Task: estimate the HSEsol+SOC result for LaScN2 (Cmmm).
Answer: calculated band gap 0.17 eV

Task: estimate the HSE result for AlN (F-43m) (+3.38% shear strain between [110] and [001]).
Answer: calculated band gap 4.47 eV
As measured, unstrained AlN (zincblende, F-43m) has a band gap of 5.34 eV.

Task: estimate the WC result for Cu2HgSiSeS2Te (Cm).
Answer: calculated band gap 0.25 eV

Task: estimate the r2SCAN+SOC result for Ir3Au (R-3m) (-1% (0001) biaxial strain).
Answer: calculated band gap 0.00 eV

Task: estimate the HISS result for Ti4GaGeN2 (P-6m2).
Answer: calculated band gap 0.00 eV

Q: What does r²SCAN give for Cs2CdO2 (I4/mmm)?
A: The calculated band gap is 2.07 eV.

Q: What does HISS give for Ag2ZnPbS4 (I-4)?
A: The calculated band gap is 1.36 eV.

Task: estimate the HSE result for SrLa2Hg3 (P4/mmm).
Answer: calculated band gap 0.00 eV

Task: estimate the r²SCAN result for HfSi3C4 (Amm2).
Answer: calculated band gap 1.28 eV

Q: What does MGGAC give for Ga3BP3Bi (Amm2)?
A: The calculated band gap is 0.93 eV.

Q: What does r2SCAN-L give for Ba4N2FBr (R-3m)?
A: The calculated band gap is 1.10 eV.

Q: What does HSEsol give for LuNbO4 (I4_1/amd) (at a pressure of 6 GPa)?
A: The calculated band gap is 5.59 eV.

Q: What does AM05 give for HfAl2Si (Cmcm)?
A: The calculated band gap is 0.00 eV.

Q: What does HSE give for CaYCd2 (Fm-3m)?
A: The calculated band gap is 0.00 eV.

Task: estimate the GW (G0W0@HSE06) result for FeGe2 (P4_2/mnm).
Answer: calculated band gap 0.92 eV
Measurements on FeGe2 (I4/mcm) find a band gap of 0 eV (metallic, no gap).

Task: estimate the r²SCAN result for Na2CuAs (Cmcm).
Answer: calculated band gap 0.85 eV

Task: estimate the PBEsol+SOC result for GdGaO3 (R-3c).
Answer: calculated band gap 2.96 eV

Q: What does optB86b-vdW give for Li2ScBS4 (I-4) (on the lattice of Li2AlBS4)?
A: The calculated band gap is 2.36 eV.

Q: What does HSE give for wurtzite ZnS (P63mc) (+2.25% shear strain between [0001] and [11-20])?
A: The calculated band gap is 3.28 eV.
Experiment gives unstrained ZnS (2H, P63mc) a band gap of 3.91 eV (2 K, gap at Gamma).

Q: What does HSE give for LaAg4In2 (I4/mmm)?
A: The calculated band gap is 0.00 eV.

Q: What does GW (G0W0@r2SCAN) give for RbTaF6 (Fm-3m)?
A: The calculated band gap is 11.41 eV.

Task: estimate the HSE result for La6IrO12 (R-3) (uniaxially strained by +2.4% along [0001]).
Answer: calculated band gap 2.28 eV

Task: estimate the r2SCAN0 result for ZrAs2O6F2 (P-3m1).
Answer: calculated band gap 7.05 eV

Task: estimate the rVV10 result for SO3 (P2_1/c) (+1% (010) biaxial strain).
Answer: calculated band gap 4.75 eV

Q: What does HSE give for YLa2Al2 (Cmmm)?
A: The calculated band gap is 0.00 eV.

Task: estimate the HSE12 result for D019 Fe3Sn (uniaxially strained by -0.5% along [1-100]).
Answer: calculated band gap 0.00 eV

Task: estimate the HSE result for Pd5PtCu2 (I4/mmm).
Answer: calculated band gap 0.00 eV

Q: What does GW (G0W0@PBEsol) give for Cu4SnSiS6 (Cm) (-3.6% (001) biaxial strain, out-of-plane dimension fixed)?
A: The calculated band gap is 1.03 eV.
In experiments on unstrained Cu2Sn0.5Si0.5S3 (alloy, Cc), the band gap is 1.4 eV.

Task: estimate the HSE result for Cd6S5Se (P31m).
Answer: calculated band gap 2.05 eV

Task: estimate the HSE result for NbAu3 (Pmmn).
Answer: calculated band gap 0.00 eV

Q: What does r2SCAN+SOC give for Cu2Ni (Cmcm) (keeping the Cu2Al lattice)?
A: The calculated band gap is 0.00 eV.

Q: What does HSE06+D3(BJ) give for HfPbSe3Te (P3m1) (+0.8% (0001) biaxial strain)?
A: The calculated band gap is 0.00 eV.